{"compound": "B2 ruthenium aluminide", "observed": "a = 2.992 Å (diffraction)", "method": "revPBE", "a-axis lattice constant [angstrom]": 3.017}
{"compound": "B32 lithium aluminide", "method": "vdW-DF-cx", "average volume per atom [Å^3/atom]": 16.1}
{"compound": "spinel manganese ferrite", "space_group": "Fd-3m", "system": "at the r2SCAN+U geometry", "observed": "MnFe2O4 (Fd-3m): band gap = 1.5 eV (nanostructure, 6 nm, diffuse reflectance)", "method": "G0W0@r2SCAN+U", "theoretical energy gap [eV]": 1.81}
{"compound": "cubic BaF2", "space_group": "Fm-3m", "observed": "electronic permittivity = 2.1", "method": "HSE06+D3", "electronic part of the relative permittivity (ε_el)": 2.22}
{"compound": "orthorhombic heptachromium tricarbide", "observed": "Cr7C3 (hexagonal, P63mc): band gap = 0 eV (metallic, no gap)", "method": "r2SCAN0", "theoretical energy gap [eV]": 0.89}
{"compound": "pentatitanium trisilicide", "space_group": "P6_3/mcm", "observed": "formation enthalpy = -138.4 kcal/mol (298 K)", "method": "MACE-MPA-0 (a learned potential that was trained on PBE), at its own relaxed structure and not DFT's", "heat of formation [eV per atom]": -0.78}
{"compound": "antimony pentoxide", "space_group": "C2/c", "observed": "formation enthalpy = -993.75 kJ/mol, or -1.4714 eV/atom (298 K)", "method": "r2SCAN0", "heat of formation [eV per atom]": -1.41}
{"compound": "Nb2AlC MAX phase", "method": "HSEsol", "heat of formation [eV per atom]": -0.68}
{"compound": "cubic BaZrO3", "space_group": "Pm-3m", "method": "r2SCAN+D4", "remark": "the highest of several", "LO phonon frequency at Γ [cm^-1]": 697}
{"compound": "rhombohedral cesium germanium bromide", "method": "rVV10", "heat of formation [eV per atom]": -1.17}
{"compound": "delta-tantalum nitride", "observed": "a = 4.385 Å (NaCl type, prepared at high pressure)", "method": "revPBE+D3", "a-axis lattice constant [angstrom]": 4.371}
{"compound": "L12 trinickel aluminide", "observed": "bulk modulus = 174 GPa", "method": "MS2", "K_0 [GPa]": 204}
{"compound": "orthorhombic germanium disulfide", "observed": "GeS2 (phase not stated): formation enthalpy = -125.4 kJ/mol, or -0.4332 eV/atom (298 K)", "method": "rev-vdW-DF2", "heat of formation [eV per atom]": -0.33}
{"compound": "D022 niobium trialuminide", "space_group": "I4/mmm", "observed": "a = 3.844, c = 8.605 Å (D022)", "method": "r2SCAN+D4", "a-axis lattice constant [angstrom]": 3.824, "cell length c [angstrom]": 8.552}
{"compound": "tantalum trichloride", "space_group": "C2/m", "method": "LAK", "spin magnetic moment μ_S on the tantalum atom [Bohr magnetons]": 0.35}
{"compound": "FeSi-type chromium monosilicide", "observed": "formation enthalpy = -60.41 kJ/mol (298.15 K)", "method": "optB86b-vdW", "heat of formation [eV per atom]": -0.26}
{"compound": "Gd3Ga5O12 garnet", "observed": "shear modulus = 88.41 GPa (garnet, single crystal, 293 K, Hill average of single-crystal constants, adiabatic, ultrasonic pulse), Young's modulus = 225 GPa (garnet, single crystal, average from measured elastic constants, Brillouin scattering), Poisson's ratio = 0.28 (garnet, single crystal, average from measured elastic constants, Brillouin scattering), C11 = 287 GPa (garnet), C12 = 116 GPa (garnet)", "method": "B3LYP", "polycrystalline shear modulus G [GPa]": 85.4, "effective isotropic Young modulus Y [GPa]": 218, "isotropic Poisson's ratio": 0.275, "c11 [GPa]": 268, "c12 [GPa]": 108, "c13 [GPa]": 108}
{"compound": "indium(I) iodide", "space_group": "Cmcm", "method": "r2SCANh", "remark": "of the electrons alone, at long wavelengths", "refractive index": 2.78, "birefringence magnitude": 0.168}
{"compound": "A-type cerium(III) oxide", "method": "rVV10", "net spin moment [μB per atom]": 0.40}
{"compound": "VCo3", "space_group": "P6_3/mmc", "method": "vdW-DF-cx", "net spin moment [μB per atom]": 0.00}
{"compound": "PbCuAsS3", "space_group": "Pmn2_1", "observed": "a = 7.636, b = 8.081, c = 8.747 Å (diffraction, on the paper's own axes)", "method": "PBE+D3", "a-axis lattice constant [angstrom]": 7.625, "cell parameter along the b axis [angstrom]": 7.999, "cell length c [angstrom]": 8.636}
{"compound": "spinel iron chromium sulfide", "space_group": "Fd-3m", "observed": "Debye temperature = 250 K (cubic spinel, Moessbauer Debye temperature, Moessbauer spectroscopy)", "method": "MS2", "sound velocity, longitudinal [km s⁻¹]": 6.08, "transverse speed of sound [km s⁻¹]": 3.19, "Debye temperature T_D [K]": 406}
{"compound": "spinel-type potassium tetracyanomercurate", "method": "revPBE+D3", "K_0 [GPa]": 13}
{"compound": "chalcopyrite copper gallium diselenide", "space_group": "I-42d", "observed": "bulk modulus = 71 GPa (chalcopyrite)", "method": "PBE+D3", "K_0 [GPa]": 68}